First-principles data

Ge2 N2 O1 (010) in #36, 5.8 Å thick layer / DFT-PBEsol / ionization potential (IP) 6.33 eV
Sb2 Te3 in #166, nanosheet, number of layers: 1 / DFT-HSE06 / ionization potential (IP) 5.11 eV
Br1 In2 P1 in #31, nanosheet, number of layers: 1 / DFT (LDA) / ionization potential (IP) 5.71 eV
BAs in P63/mmc, sheet, 3 layers / DFT (LDA) / ionization potential (IP) 5.05 eV
Mo1 S1 Se1 in #164, nanosheet, 2-layer-thick film / revPBE / ionization potential (IP) 5.61 eV
AlGaMgO4 in R3m, (11-20) surface, 4.7 Å film / DFT (LDA) / ionization potential (IP) 6.72 eV
Ga1 In1 Se2 in #164, nanosheet, 3-layer-thick film / revPBE+D3(BJ) (remark: doubtful) / ionization potential (IP) 5.29 eV
Ge1 O4 Sn1 (010) in #65, 6.6 Å thick layer / DFT-r2SCAN / ionization potential (IP) 8.06 eV
antifluorite K2PtCl6 in Fm-3m, (111) surface, 5.8 Å film / DFT-PBE / ionization potential (IP) 6.72 eV
InGaN2 in P3m1, (11-20) surface, 10.1 Å film / PBE+D4 / ionization potential (IP) 5.41 eV
cubic diamond (C), (111)-oriented surface, hydrogen-terminated film, 12.3 Å thick / DFT-PBEsol / ionization potential (IP) 3.51 eV
WMoSe4 in C2/m, sheet, 2 layers / optB88-vdW / ionization potential (IP) 5.18 eV
Se1 Te1 Zn2 (11-20) in #160, 8.4 Å thick layer / PW91 / ionization potential (IP) 5.51 eV
zincblende GaAs (110), 4.1 Å thick layer / DFT-r2SCAN / ionization potential (IP) 5.52 eV; vs experiment: ionisation energy = 5.47 eV ((110) face)
YBiSSe2 in R3m, sheet, 1 layer / DFT (LDA) (remark: doubtful) / ionization potential (IP) 5.80 eV
wurtzite CdTe in P63mc, (11-20) surface, 6.9 Å film / SCAN / ionization potential (IP) 5.65 eV; vs experiment: CdTe (F-43m): ionisation energy = 5.8 eV